Calculated properties

[PBEsol] aluminium orthovanadate (space group I41/a): hole conductivity effective mass (directional harmonic mean) = 1.507 m_e
[PBEsol] CsBSe3 (space group P21/c), under uniaxial strain of -3% in the [010] direction, other dimensions fixed (remark: doubtful: the differences between the cells may be largely numerical noise or rounding): average electron effective mass = 1.05 m_e
[PBEsol] GaAlP2 (space group P-4m2), under uniaxial strain of +0.75% in the [001] direction: lowest Γ-point phonon frequency excluding acoustic modes (imaginary reported as negative) = 116.8 cm^-1, relative permittivity εr (electronic contribution, averaged over directions) = 9.467, long-wavelength index of refraction (isotropic average) = 3.077
[vdW-DF-cx] ZrNbCN (space group P4/mmm) (remark: without LO-TO splitting): highest-frequency Γ mode without LO–TO splitting = 599 cm^-1
[PBE] MoSeTe, two-dimensional crystal (remark: doubtful): electron affinity (EA) = 3.49 eV
[r²SCAN] B3Al3N5P (space group P3m1): theoretical minimum direct band gap = 1.327 eV
[Stillinger-Weber (force field)] HgZn3S2Se2 (space group Cm), under uniaxial strain of -0.75% in the [100] direction: average volume per atom = 22.5 Å^3/atom
[r²SCAN] Fe2Ni (space group I4/mmm), at 4.5 GPa: N(E) within ~0.2 eV of EF = 0.665 states/eV per atom, mean magnitude of the group velocity on the Fermi surface = 4.343 10⁵ m/s, electron spin polarization in an energy window around EF = -58.48 %, largest single-site spin moment (m_max) = 2.809 Bohr magnetons
[r²SCAN] LaH2F (space group P6/mmm), -1% uniaxial strain along [11-20]: E_strain = 0.560 meV atom⁻¹, uniaxial normal stress (compression negative) = -1.021 GPa
[PBE] CrVO4-type iron orthovanadate (remark: not the ground state): largest single-site spin moment (m_max) = 3.963 Bohr magnetons [experimental value: FeVO4 (P-1): ordered moment 4.51 μB (for Fe, the largest of three sites, along the ellipse's major axis, at 2 K, by neutron diffraction)]
[LDA] WMoN2 (space group P3m1), +1.5% biaxial strain in the (10-10) plane (remark: doubtful: the k-mesh, or the interpolation on it, may be too coarse): mean magnitude of the group velocity on the Fermi surface = 3.726 10⁵ m/s
[PBEsol] Hf2Sn2S3Se5, two-dimensional crystal: electron affinity (EA) = 5.16 eV
[PBE+D3(BJ)] InGaSe2 (space group R3m), +2% biaxial strain in the (0001) plane, other dimensions held: average nearest-neighbor distance ⟨dNN⟩ = 2.590 Å, shortest bond length from In to its first coordination sphere = 2.626 Å, d_max from In to its first coordination shell = 2.645 Å
[Tersoff (force field)] beta-carborundum, at a pressure of 10 GPa: average volume per atom = 9.9 Å^3/atom [experimental value: SiC (F-43m) at ambient pressure: volume 10.35 Å³/atom (diffraction)]
[TPSS] SrMg2PAs (space group P4mm) (remark: doubtful: it includes the strain energy of another functional's geometry): ΔHf = -0.91 eV atom⁻¹
[r2SCAN+rVV10] Cd3MnTe4 (space group Pmm2), (001) in-plane biaxial strain of +1.5%: hole conductivity effective mass (directional harmonic mean) = 0.299 m_e, largest single-site spin moment (m_max) = 4.405 Bohr magnetons